Calculated properties

formula & space group & system & method & remark & result & measured \\
\hline
Cs2PbTe2 & Ibam & -1.2% biaxial strain in the (001) plane & DFT (r2SCAN) & - & total energy per atom referenced to zero strain 1.410 meV/atom; mean in-plane normal stress in the tension-positive convention -0.347 GPa & - \\
CuIF6 & P3m1 & - & PET-MAD-S 1.6 (machine-learned potential) & - & V/N 17.9 Å³/atom & - \\
TeAsI & C2/m & - & PET-MAD-S 1.6+D3(BJ) (machine-learned potential) & - & formation energy from the elements -0.26 eV per atom & - \\
Fe2Co5 & R-3m & cell parameters taken from Ru2Co5 & DFT (r2SCAN) & - & total magnetic moment per atom 2.15 μ_B/atom & - \\
Ag2AlH5 & P4/mmm & - & SevenNet-l3i5 (machine-learned potential) & without LO-TO splitting & ω_max(Γ) 2154 cm^-1 & - \\
NbTe4 & P4/mcc & +1.5% uniaxial strain along [001] & hybrid DFT (HSE06) & - & theoretical band-gap energy 0.00 eV & unstrained NbTe4 (P4/mcc): band gap 0 eV (metallic, no gap) \\
Cu3SbTe4 & P-43m & - & SOGGA & - & formation energy from the elements 0.02 eV per atom & - \\
K2Sb2SSe3 & P1 & pressure: 4 GPa & DFT-PBEsol & - & V/N 25.3 Å³/atom & - \\
La4AgAuGe4 & Cm & - & PET-OMAD-S (machine-learned potential) & - & formation energy from the elements -0.84 eV per atom & - \\
MgVPO6 & Cm & - & RPA@r²SCAN & - & formation energy from the elements -2.43 eV per atom & - \\
KInBiH & P3m1 & - & rev-vdW-DF2 & without LO-TO splitting & ω_max(Γ) 1310 cm^-1 & - \\
Sb4SiSe8 & F-43m & - & hybrid DFT (HSE06) & - & theoretical band-gap energy 1.06 eV & - \\
Ba4N2S & Fd-3m & - & DFT-PBEsol & - & V/N 30.0 Å³/atom & - \\
Hf3ZrC2 & Pm & +1% uniaxial deformation along [010] & DFT (r2SCAN) & - & V/N 16.6 Å³/atom & - \\
Cd4Zn2S3Te3 & P3m1 & - & PET-OMat-S+D3(BJ) (machine-learned potential) & - & V/N 27.6 Å³/atom & - \\
TiO2(B) & C2/m & +1% uniaxial strain along [100], other dimensions held & WC & - & theoretical direct gap Eg,dir 2.894 eV & unstrained TiO2 (anatase, I41/amd): smallest direct gap 3.98 eV (experiment quoted from earlier work) \\
Hg3CdS2Se2 & Cmm2 & - & DFT-PBEsol & - & V/N 27.0 Å³/atom & - \\
Sr2SnI6 & R-3m & - & HLE17 & - & electron band mass 0.60 m_0 & - \\
Ni9GeSb2 & P4/mmm & - & hybrid DFT (HSE06) & - & V/N 12.0 Å³/atom & - \\
MgCd3Zn2Te6 & P3m1 & - & DFT-PBEsol & - & theoretical direct gap Eg,dir 0.847 eV & - \\
CaIr2In9 & P6/mmm & - & DFT-PBEsol & - & V/N 23.6 Å³/atom & - \\
TlInSe & C2/m & +1.5% (001) biaxial strain, out-of-plane dimension fixed & DFT-PBEsol & - & theoretical band-gap energy 0.00 eV & - \\
SiSn & P-3m1 & +1% uniaxial deformation along [11-20] & evGW@r²SCAN & doubtful & theoretical band-gap energy 0.73 eV & - \\
LiTaSe3 & R3c & - & DFT (LDA) & - & theoretical direct gap Eg,dir 0.702 eV & - \\
VPO5 & P4/nmm & - & TPSS & - & theoretical band-gap energy 1.60 eV & - \\
Nb4TaC5 & I4/m & - & BEEF-vdW & - & formation energy from the elements -0.60 eV per atom & - \\
InGa4P3Sb2 & Imm2 & -0.8% uniaxial deformation along [001] & N12 & - & V/N 24.0 Å³/atom & - \\
Mn2Ni4PtPd & Pmmm & +2.25% (001) biaxial strain, out-of-plane dimension fixed & hybrid DFT (HSE06) & - & total magnetic moment per atom 1.56 μ_B/atom & - \\
PS2 & C2/m & - & HSE06+D3 & - & V/N 19.2 Å³/atom & - \\
RuSiO4 & Cmmm & - & LDA (VWN) & - & electronic DOS in a window of about ±0.2 eV centered on the Fermi energy 0.396 states/eV per atom & - \\
Sr2CaRuO6 & I4/m & biaxial ε∥ = -0.8%, (001) plane & HSE12s & - & largest on-site spin moment 1.240 μ_B; total energy per atom referenced to zero strain 1.302 meV/atom; mean in-plane normal stress in the tension-positive convention -1.972 GPa & - \\
Be2Sn2P3Bi & C2 & - & DFT (r2SCAN) & - & B0 68 GPa & - \\